HfV [Pm-3m], spins parallel | OFR2 | net magnetic moment μ 1.38 μB per atom
Cu2TeBr6 [R-3] | HSE06+D3(BJ) | electron effective mass m* 0.65 m₀
Ba5Mg6 [P-6m2] | GGA-PBEsol | lowest optical-branch frequency at the BZ center (negative for an imaginary mode) 37.13 cm-1
cubic CaCrO3 | PBEsol+DMFT (remark: not the ground state) | maximum long-time d-shell magnetic moment in the paramagnetic phase 1.606 μ_B | maximum short-time (τ = 0) d-shell moment 2.236 μ_B | quasiparticle mass renormalization 3.111
L10 PtNi | GGA-PBEsol | density 16.43 g cm⁻³ | mean nearest-neighbour (NN) spacing 2.603 Å | cell parameter a 2.682 Å | unit-cell edge length c 3.565 Å | average distance from the Ni site to its 12 nearest neighbors 2.629 Å
cubic K3MoSe4 [I-43m], using the K3MoS4 cell parameters | r²SCAN | net magnetic moment μ 0.12 μB per atom
orthorhombic ScSi [Pnma] | MACE-MPA-0 (machine-learned potential) | formation energy -0.82 eV atom⁻¹
rhombohedral KErO2 [R-3m], +0.8% axial strain in the [0001] direction | PET-OMat-S (machine-learned potential) | atomic volume 16.1 Å³ per atom; vs experiment: unstrained KErO2 (R-3m): volume = 15.78 Å³/atom (diffraction)